- HfZr2MoN4 (space group Pmm2): SevenNet-l3i5 (machine-learned potential) (remark: without LO-TO splitting) highest-frequency Γ mode without LO–TO splitting 519 1/cm
- MgCu5O6 (space group P3m1): MACE-MPA-0 (machine-learned potential) (remark: without LO-TO splitting) highest-frequency Γ mode without LO–TO splitting 540 1/cm
- TaB (space group Fm-3m), on the lattice of TaC: DFT-r2SCAN (remark: without LO-TO splitting) highest-frequency Γ mode without LO–TO splitting 662 1/cm
- MoNb (space group P4/mmm), on the lattice of MoNi: PET-OMat-S (machine-learned potential) (remark: without LO-TO splitting) highest-frequency Γ mode without LO–TO splitting 400 1/cm
- InB2N3 (space group Cmc2_1), +1.5% biaxial strain in the (100) plane, other dimensions held: PET-OMAD-S (machine-learned potential) (remark: without LO-TO splitting) highest-frequency Γ mode without LO–TO splitting 998 1/cm
- Na3SrYSe4 (space group P-43m): PET-OMat-S (machine-learned potential) (remark: without LO-TO splitting) highest-frequency Γ mode without LO–TO splitting 227 1/cm
- B6N5P (space group P-62m): GFN1-xTB (tight binding) (remark: without LO-TO splitting) highest-frequency Γ mode without LO–TO splitting 1376 1/cm
- Ge6S3Se2Te (space group P4/mmm): SevenNet-l3i5 (machine-learned potential) (remark: without LO-TO splitting) highest-frequency Γ mode without LO–TO splitting 196 1/cm
- trilithium antimonide (space group Fm-3m), on the lattice of Li3Bi: DFT-PBE (remark: without LO-TO splitting) highest-frequency Γ mode without LO–TO splitting 303 1/cm
- δ-hafnium(III) nitride, +1.5% biaxial strain in the (001) plane: DFT-PBE (remark: without LO-TO splitting) highest-frequency Γ mode without LO–TO splitting 493 1/cm
- aluminium antimonide: WC (remark: without LO-TO splitting) highest-frequency Γ mode without LO–TO splitting 318 1/cm [expt.: highest zone-centre phonon 319 cm⁻¹ (infrared reststrahlen reflectivity)]
- PdAg2Sn (space group Fm-3m): PET-OMat-S (machine-learned potential) (remark: without LO-TO splitting) highest-frequency Γ mode without LO–TO splitting 141 1/cm
- In3SbP2 (space group I-4m2), -0.5% biaxial strain in the (110) plane: LDA+SOC (remark: without LO-TO splitting) highest-frequency Γ mode without LO–TO splitting 307 1/cm [expt.: In3SbP2 (alloy, F-43m): highest zone-centre phonon 295 cm⁻¹ (film, room-temperature Raman scattering)]
- hexagonal trisodium bismuthide (space group P6_3/mmc): DFT-r2SCAN (remark: without LO-TO splitting) highest-frequency Γ mode without LO–TO splitting 194 1/cm
- lead(II) carbonate (space group R3m): MACE-MPA-0 (machine-learned potential) (remark: without LO-TO splitting) highest-frequency Γ mode without LO–TO splitting 1336 1/cm [expt.: PbCO3 (Pnma): highest zone-centre phonon 1477 cm⁻¹ (298 K, Raman spectroscopy)]
- HfS3 (space group P21/m), +4.5% biaxial strain in the (001) plane: PBE+D3(BJ) (remark: without LO-TO splitting) highest-frequency Γ mode without LO–TO splitting 518 1/cm [expt.: unstrained HfS3 (P21/m): highest zone-centre phonon 527 cm⁻¹ (298 K, Ag mode, Raman)]
- ordered W0.5Mo0.5S2, two-dimensional (2D) nanosheet, -0.5% biaxial strain in its plane: Stillinger-Weber (force field) (remark: without LO-TO splitting) highest-frequency Γ mode without LO–TO splitting 498 1/cm
- ScPb2TaO6 (space group Amm2), +3.6% biaxial strain in the (010) plane, other dimensions held: SevenNet-l3i5 (machine-learned potential) (remark: without LO-TO splitting) highest-frequency Γ mode without LO–TO splitting 655 1/cm [expt.: unstrained ScPb2TaO6 (Fm-3m): highest zone-centre phonon 830 cm⁻¹ (Raman scattering)]
- CuPt-type In0.5Ga0.5As, -1% biaxial strain in the (0001) plane: DFT-PBE (remark: without LO-TO splitting) highest-frequency Γ mode without LO–TO splitting 237 1/cm
- B2 AlRu (space group Pm-3m): SevenNet-0 (machine-learned potential) (remark: without LO-TO splitting) highest-frequency Γ mode without LO–TO splitting 196 1/cm
- PtNiGeSi (space group Pm): SevenNet-0 (machine-learned potential) (remark: without LO-TO splitting) highest-frequency Γ mode without LO–TO splitting 349 1/cm
- Ge3Hf3N8 (space group R3): PET-OMAD-S (machine-learned potential) (remark: without LO-TO splitting) highest-frequency Γ mode without LO–TO splitting 825 1/cm
- YHg (space group Pm-3m): DFT-PBEsol (remark: without LO-TO splitting) highest-frequency Γ mode without LO–TO splitting 100 1/cm
- LiI (space group P63mc), +1.2% biaxial strain in the (0001) plane: DFT-PBE (remark: without LO-TO splitting) highest-frequency Γ mode without LO–TO splitting 284 1/cm [expt.: LiI (Fm-3m): highest zone-centre phonon 144 cm⁻¹ (film, far-infrared transmission)]